Simulation summary

| crystal | symmetry | system | method | remark | result | experimental value |
|---|---|---|---|---|---|---|
| SnPd3O8 | P21/c | - | HSE | - | theoretical bandgap 1.5 eV | - |
| CaSrTe2 | R-3m | - | r²SCAN | - | D_calc 4.54 g/cc; ΔE vs. competing phases 7 meV/atom; atomisation energy per atom 4.08 eV per atom | - |
| Ba3Bi4O12 | Im-3m | - | r²SCAN | - | reflectivity difference ΔR between polarisations at λ = 633 nm 0 points; mean imaginary relative permittivity ε″ due to interband transitions in the 800–2500 nm range 4.1; mean absorption cross section per unit volume of a small sphere in water at wavelengths from 700 to 1350 nm 32.1 μm² per μm³; mean absorption cross section per unit volume of a small sphere in water at wavelengths from 400 to 700 nm 9.9 μm² per μm³ | - |
| Ta5W4B2 | Cmmm | (111) surface | r²SCAN | - | surface energy σ 3.2 J/m2 | - |
| MgP4 | P21/c | - | r²SCAN | - | D_calc 2.50 g/cc; ΔE vs. competing phases -110 meV/atom; atomisation energy per atom 3.46 eV per atom | density 2.56 g/cm³ (CdP4 type, powder, directly measured density) |
| Lu2PSe | R-3m | - | r²SCAN+rVV10 | - | shear elastic modulus 65 GPa; Young's modulus E 159 GPa | - |
| CsRbPb2 | I41/acd | - | r²SCAN+rVV10 | - | D_calc 5.88 g/cc; ΔE vs. competing phases 11 meV/atom; atomisation energy per atom 2.32 eV per atom | - |
| Nb7Ti4Zr7TlRb4O42 | P1 | - | HSE | - | theoretical bandgap 4.9 eV | - |
| Cs2RbHf3Ge3SbO16 | Cc | (001) surface | r²SCAN | may be polar | surface energy σ 0.9 J/m2 | - |
| MnBa2O4 | I4/mmm | - | r²SCAN+U | - | average volume per atom 15 Å^3/atom | - |
| KRbTe2 | P-62m | - | HSE | - | theoretical minimum direct band gap 1.72 eV; theoretical band gap with SOC 0.77 eV | - |
| La4PtGa12 | Im-3m | - | anisotropic Eliashberg theory in r²SCAN | - | Tc (anisotropic Eliashberg, r2SCAN) 0.2 K | - |
| SnZrO4 | Pmn21 | - | r²SCAN | - | shear elastic modulus 98 GPa; Young's modulus E 254 GPa | - |
| WSeS | Cm | - | HSE | - | theoretical minimum direct band gap 2.05 eV | WSeS (alloy, P63/mmc): optical gap 1.77 eV (1 layer, micro-photoluminescence peak) |
| YSi8O(0001) slab | R-3m | - | r²SCAN | - | ionization potential (IP) 3.2 eV | - |
| Cu2SCl | Pmn21 | - | r²SCAN | - | reflectivity difference ΔR between polarisations at λ = 555 nm 2 points | - |